Simulation summary

## TiFe$_{7}$ intermetallic (Im-3m), neutral Fe monovacancy (next to 8 Fe), supercell size: 32 atoms
DFT (r2SCAN) results
remark: doubtful
average nearest-neighbor outward relaxation at the defect site: -0.118 angstrom
maximum host-atom displacement: 0.118 angstrom

## W2B (I4/mcm), Al substituting for B, 1 in 8
DFT (r2SCAN) results
a-axis length: 5.631 angstrom
cell length c: 4.776 angstrom
average of the 10 shortest interatomic distances from the doping site: 2.461 angstrom
volume change per atom: 2.917 %

## uranium lanthanum oxide ULa$_{2}$O$_{6}$ (P-3m1), (11-20) face, 7.8 Å thin film
HISS+SOC results
electron affinity (EA): 2.16 eV

## Cu2SnS3 (Cmc21), (110) surface, 11.4 Å film
MS1 results
ionisation energy: 5.05 eV
measured: Cu2SnS3 (Cc): ionisation energy = 5.18 eV (powder, photoemission yield spectroscopy)

## kotulskite (PdTe), (10-10) face, 10.8 Å thin film
HSE03 results
theoretical electronic band gap: 0.00 eV
measured: bulk PdTe (P63/mmc): band gap = 0 eV (a metal, no gap)

## cubic Ca2Sn (Fm-3m), (110) surface, 10.6 Å film
PET-OMAD-S (machine-learned potential) results
surface energy: 0.62 J m-2

## Ge$_{5}$Si$_{7}$ (P2), substitutional Bi on the Ge site (site 1 of 3), 1 out of 10
DFT-PBEsol results
substitution energy: 1.34 eV

## Y5IrRhO12 (C2)
vdW-DF-C09 results
near-Fermi-level density of states (DOS, window half-width ≈ 0.4 eV): 0.399 states/eV per atom
DOS spin polarization near E$_{F}$: 0.49 %
highest spin moment of any atom: 0.447 μ_B